First-principles data

antifluorite beryllium carbide, +1.6% strain applied along the [111] axis
functional: PET-OMAD-S+D3(BJ) (machine-learned potential)
volume: 7 Å³ per atom
lab value: unstrained Be2C (Fm-3m): volume = 6.77 Å³/atom (diffraction)

Zr3CN2 (I4/mmm)
functional: rev-vdW-DF2
volume: 12 Å³ per atom

zinc-blende CdSe (F-43m), -0.8% biaxial strain in the (001) plane
functional: PBEsol
volume: 28 Å³ per atom
lab value: unstrained CdSe (P63mc): volume = 28.05 Å³/atom (diffraction)

rock-salt HfN (Fm-3m), +3% uniaxial strain along [001]
functional: SevenNet-l3i5 (machine-learned potential)
volume: 12 Å³ per atom
lab value: unstrained HfN (Fm-3m): volume = 11.53 Å³/atom (diffraction)

rhombohedral antimony (R-3m, no. 166), -2% equibiaxial strain in (10-10)
functional: PBE
volume: 32 Å³ per atom
lab value: unstrained Sb (R-3m): volume = 29.96 Å³/atom (4 K, diffraction)

rocksalt silver bromide (Fm-3m, no. 225)
functional: PBE
volume: 25 Å³ per atom
lab value: volume = 24.04 Å³/atom (diffraction)

Na2KSb (Fm-3m, no. 225), at p = 6 GPa
functional: rSCAN
volume: 24 Å³ per atom

face-centered cubic rhodium
functional: PBE
volume: 14 Å³ per atom
lab value: volume = 13.75 Å³/atom (diffraction)